tetragonal ordered NaTa₀.₅Nb₀.₅O₃ (space group P4/m, no. 83) ((001)-plane biaxial strain: +3%) was studied in GGA-PBE (remark: doubtful), where its hole effective mass mh* harmonically averaged over directions equals 1.694 m0.

Within GGA-PBEsol, monoclinic MnVNP (space group Cc, no. 9) (+1.6% (001) biaxial strain, out-of-plane dimension fixed) (remark: doubtful) is found to have an energy relative to the unstrained structure of 6.332 meV per atom.

trigonal YGe₂SbTe₅ (space group P3m1, no. 156) was studied in rev-vdW-DF2, where its unit cell dimension a equals 4.276 Å, its c-axis length equals 17.21 Å, its mass per unit volume equals 6.057 g cm⁻³, its nearest-neighbor distance averaged over all atoms equals 2.980 Å, its minimum distance from Te to its nearest neighbors equals 2.926 Å and its longest Te bond length in the first coordination shell equals 3.267 Å.

Within GGA-PBE, trigonal ordered MgSe₀.₂₅Te₀.₇₅ (space group P3m1, no. 156) ((0001)-plane biaxial strain: +0.5%) is found to have an out-of-plane strain normal to (0001) of -0.429 %.

Within LAK, rhombohedral ordered Cd₀.₅Hg₀.₅Se (space group R3m, no. 160) (remark: doubtful: it includes the strain energy of another functional's geometry) is found to have a formation energy from the elements of -0.43 eV atom⁻¹.

Within GGA-PBEsol, hexagonal Pb₆Se₅Te (space group P6̄m2, no. 187) is found to have an average electron effective mass of 0.21 m0.

Within MACE-MPA-0+D3(BJ) (machine-learned potential), cubic CaZrO3 (space group Pm-3m) (started as Pm-3m) is found to have a volume of 14.2 A^3/atom. Measurements on CaZrO3 (Pm-3m) find a volume of 12.99 Å³/atom (diffraction).

hexagonal MoTaN₂ (space group P6₃/mmc, no. 194) was studied in MACE-MPA-0 (machine-learned potential) (remark: without LO-TO splitting), where its highest-frequency Γ mode without LO–TO splitting equals 523 cm-1.

monoclinic ordered Sc₀.₂₅Ga₀.₇₅N (space group Pm, no. 6) was studied in r²SCAN, where its mass per unit volume equals 5.285 g cm⁻³, its nearest-neighbor distance averaged over all atoms equals 1.961 Å, its unit cell dimension a equals 5.238 Å, its b equals 3.268 Å, its c-axis length equals 5.692 Å and its cell angle beta (conventional cell) equals 90.20 deg.

Within MACE-MPA-0 (machine-learned potential), orthorhombic Fe₂ZnB₂ (space group Cmmm, no. 65) is found to have a polycrystalline shear modulus in the Voigt-Reuss-Hill approximation of 122.5 GPa, a VRH-averaged elastic modulus E of 300.1 GPa, an isotropic Poisson ratio (VRH) of 0.225, a polycrystalline P-wave velocity of 6.906 km/s, a vt (polycrystal) of 4.115 km/s and a θD from the mean sound velocity of 649.1 K.

Within TPSS, tetragonal Ga₃As₂N₅ (space group I4̄m2, no. 119) is found to have a theoretical band gap of 0.00 eV.

Within MACE-MPA-0 (machine-learned potential), hexagonal TiGaP (space group P6̄2m, no. 189) (remark: without LO-TO splitting) is found to have a highest-frequency Γ mode without LO–TO splitting of 414 cm-1.